Compound & Space group & Case & Theory & Remark & Result & expt. \\
\hline
C15 ZrCr2 & Fd-3m & - & BEEF-vdW & - & modulus of elasticity in shear (isotropic) 55.1 GPa; polycrystalline elastic modulus E 150 GPa; Poisson coefficient ν in the isotropic approximation 0.360; c$_{11}$ 247 GPa; c$_{12}$ 146 GPa; c$_{13}$ 146 GPa & - \\
szomolnokite (FeSO$_{4}$·H$_{2}$O) & - & - & HSE06 & - & computed lowest direct bandgap 4.35 eV & - \\
orthorhombic PbFeO(BO$_{3}$) & Pnma, #62 & - & revTPSS & in its own antiferromagnetic order & net magnetic moment μ 0.00 Bohr magnetons per atom & - \\
orthorhombic PdSe$_{2}$ & - & - & BLYP & it relaxed far from the starting structure & volume per atom 51.5 Å³ per atom & volume = 21.20 Å³/atom (diffraction) \\
orthorhombic Rh$_{2}$Si & Pnma, #62 & - & r2SCANh & - & volume per atom 13.0 Å³ per atom & - \\
Fe2VSn & Fm-3m & - & r2SCAN+D3 & in its own antiferromagnetic order & net magnetic moment μ 0.00 Bohr magnetons per atom & - \\
monoclinic NaBa$_{2}$Cu$_{3}$S$_{5}$ & C2/m, #12 & - & r2SCAN0 & - & formation energy from the elements -1.32 eV atom⁻¹ & - \\
Ni & Fm-3m & - & revPBE+D3 & - & incompressibility 224 GPa & bulk modulus = 187.6 GPa (0 K) \\
B2 ScAg & - & - & PBE+D3 & - & lattice constant a 3.383 Å & a = 3.412 Å (diffraction) \\
C15 ScAl$_{2}$ & Fd$\bar{3}$m, #227 & - & optB88-vdW & - & lattice constant a 7.568 Å & a = 7.579 Å (MgCu2 type) \\
monoclinic KPb$_{2}$Cl$_{5}$ & P2$_{1}$/c, #14 & - & r2SCAN+rVV10 & it relaxed far from the starting structure & incompressibility 29 GPa & - \\
NaCl & - & - & r2SCAN-L & - & transverse optical phonon frequency at the Γ point 177 cm⁻¹ & zone-centre TO phonon = 164 cm⁻¹ (300 K, reststrahlen frequency) \\
Eu2O2(SO4) & C2/c & - & optB88-vdW & - & spin moment of europium 6.05 μB; spin moment of oxygen 0.25 μB & - \\
orthorhombic Ba$_{3}$Dy$_{2}$P$_{4}$S$_{16}$ & Pbcn, #60 & on the r2SCAN structure & HSE06 & 4f levels left out & computed band gap E$_{g}$ 3.40 eV & - \\
beta-K2SO4-type Ba$_{2}$SiO$_{4}$ & - & - & BEEF-vdW, with its ensemble's spread & - & formation energy from the elements -3.06 eV atom⁻¹ & formation enthalpy = -2287.8 kJ/mol (298 K) \\
clinopyroxene CaFeSi$_{2}$O$_{6}$ & - & - & r2SCAN+rVV10 & - & formation energy from the elements -2.85 eV atom⁻¹ & formation enthalpy = -2840 kJ/mol, or -2.943 eV/atom (298.15 K, critical compilation of experimental data) \\